HSE run on monoclinic TlCuScBr6 in C2 finished: calculated direct band gap = 1.41 eV, calculated fundamental gap including spin–orbit effects = 1.35 eV
HSE run on triclinic AgSbH2F8 in P-1 finished: calculated direct band gap = 4.51 eV, calculated fundamental gap including spin–orbit effects = 4.40 eV, calculated Eg^dir (with SOC) = 4.41 eV
HSE run on tetragonal MgAu2F12 in P-4m2 finished: calculated direct band gap = 3.53 eV, calculated fundamental gap including spin–orbit effects = 3.47 eV, calculated Eg^dir (with SOC) = 3.54 eV
HSE run on monoclinic bismuth chromite in P21/c finished: calculated direct band gap = 2.92 eV, calculated fundamental gap including spin–orbit effects = 2.66 eV [measured: BiCrO3 (monoclinic distorted perovskite, C2/c): band gap 1.4 eV (powder, soft X-ray emission and absorption)]
r²SCAN+rVV10 run on trigonal NaCaRuCl6 in P-31c finished: calculated direct band gap = 0.67 eV
HSE run on cubic Sr2YBiO6 in Fm-3m finished: calculated direct band gap = 4.06 eV, calculated fundamental gap including spin–orbit effects = 4.09 eV, calculated Eg^dir (with SOC) = 4.09 eV
GW (G₀W₀@r²SCAN) run on monoclinic La2ZnPtO6 in P21/c finished: calculated direct band gap = 3.41 eV, quasiparticle renormalization factor Z at the VBM = 0.76, quasiparticle renormalization factor Z at the CBM = 0.78, calculated fundamental gap including spin–orbit effects = 3.30 eV, calculated Eg^dir (with SOC) = 3.30 eV
HSE run on rhombohedral C6H14Cl6N2Pt in R-3m finished: calculated direct band gap = 3.36 eV, calculated fundamental gap including spin–orbit effects = 3.27 eV, calculated Eg^dir (with SOC) = 3.27 eV
HSE run on monoclinic iron(III) sulphate finished: calculated direct band gap = 3.69 eV
HSE run on cubic Li6ZnI8 in Fm-3m finished: calculated direct band gap = 3.14 eV, calculated fundamental gap including spin–orbit effects = 2.77 eV, calculated Eg^dir (with SOC) = 2.77 eV
HSE run on hexagonal LiN3·H2O in P63/mcm finished: calculated direct band gap = 5.01 eV, calculated fundamental gap including spin–orbit effects = 5.01 eV
HSE run on YCoB2 in Pnma finished: calculated direct band gap = 0.90 eV
GW (G₀W₀@r²SCAN) run on wurtzite beryllium selenide finished: calculated direct band gap = 5.71 eV, quasiparticle renormalization factor Z at the VBM = 0.81, quasiparticle renormalization factor Z at the CBM = 0.83, calculated fundamental gap including spin–orbit effects = 4.70 eV, calculated Eg^dir (with SOC) = 5.57 eV [measured: BeSe (F-43m): band gap 4.0 eV; BeSe (zincblende, F-43m): smallest direct gap 5.5 eV (direct gap at zone centre)]
HSE run on orthorhombic Ba2YV3O8 in Pmmm finished: calculated direct band gap = 1.00 eV
HSE run on monoclinic Li4PbPdO6 in C2 finished: calculated direct band gap = 3.71 eV, calculated fundamental gap including spin–orbit effects = 3.53 eV, calculated Eg^dir (with SOC) = 3.71 eV
HSE run on hexagonal Sr5O(PO4)3 in P63/m finished: calculated direct band gap = 3.36 eV